formula	symmetry	case	theory	remark	result	observed
zinc-blende HgSe	-	-	PET-OMAD-S (machine-learned potential)	without LO-TO splitting	highest zone-center phonon frequency 125 cm-1	highest zone-centre phonon = 132 cm⁻¹ (far-infrared reflectivity)
IrIn2	Fddd	+0.8% biaxial strain in the (010) plane	DFT-PBE	-	lattice constant a 5.452 Å; lattice constant b 9.885 Å; lattice constant c 18.43 Å; density 11.28 g/cm³; mean distance to the nearest neighbour 2.777 Å; shortest distance from Ir to its first shell of neighbours 2.739 Å	-
rhombohedral MnFeO3	R3c	under 12 GPa	PBE+U	-	largest spin moment on one atom 4.126 μB	-
orthorhombic CuInF4	Cmmm	-	DFT-PBE	doubtful	density of states within about 0.2 eV of the Fermi level 0.283 states/eV per atom; spin polarisation near the Fermi level -71.21 %	-
orthorhombic W2MoO9	Cmmm	under biaxial strain of -1.5% in the (100) plane	HSE06@PBE	-	computed band gap 1.9 eV	-
trigonal ordered Sn0.25Ge0.25Si0.5O2	P3m1	-	DFT-r2SCAN	-	volume 20 Å³/atom	-
fcc Ni	-	under 6 GPa	DFT-PBE	-	volume 11 Å³/atom	Ni (Fm-3m) at ambient pressure: volume = 10.94 Å³/atom (diffraction)
tetragonal ZrVTe8	P422	-0.5% uniaxial deformation along [110]	PET-OMat-S (machine-learned potential)	-	volume 31 Å³/atom	-
tetragonal HfGeO4	P-42_1m	-	MACE-MPA-0 (machine-learned potential)	-	lowest optical phonon at the zone centre (negative if imaginary) 104.6 cm⁻¹	-
Pd3Ag3Sn2	Pmm2	-	PET-MAD-S 1.6 (machine-learned potential)	-	shear modulus (Hill average) 27.00 GPa; Young's modulus (Hill average) 74.71 GPa; Poisson's ratio (Hill average) 0.384; longitudinal speed of sound in a polycrystal 3.681 km/s; transverse speed of sound in a polycrystal 1.599 km/s; elastic Debye temperature 207.9 K	-
monoclinic ordered Si0.5Ge0.5	Cm	under biaxial strain of -0.8% in the (010) plane	Tersoff (force field)	without LO-TO splitting	highest zone-center phonon frequency 521 cm-1	Si0.5Ge0.5 (diamond-type random alloy, Fd-3m): highest zone-centre phonon = 490 cm⁻¹ (film, 300 K, Raman scattering)
tetragonal HgSc2S4	P-42m	-	DFT-r2SCAN	-	hole mass (harmonic mean over directions) 1.528 m_e	-
tetragonal GdMnSi2	I4_1/amd	-	PBE+U	-	largest spin moment on one atom 6.920 μB	-
B20 CoGe	P2_13	under 15 GPa	DFT-r2SCAN	-	lowest optical phonon at the zone centre (negative if imaginary) 162.0 cm⁻¹	-
delta′-NbN	-	+3% uniaxial deformation along [0001]	MACE-MPA-0 (machine-learned potential)	-	volume 11 Å³/atom	unstrained NbN (P63/mmc): volume = 10.55 Å³/atom (diffraction)
tetragonal Ba2HfTe4	I4/mmm	-	PW91	doubtful	density of states within about 0.2 eV of the Fermi level 0.070 states/eV per atom	-